DFT results

Compound & Symmetry & Case & Method & Result & observed \\
\hline
In2S3 & R-3c & - & MACE-MPA-0 (machine-learned potential) & volume 22.6 Å³ per atom & volume 21.83 Å³/atom (diffraction) \\
Mo5As4 & I4/m & (110) face, 6.8 Å slab & DFT (PBE) & work function 4.17 eV & - \\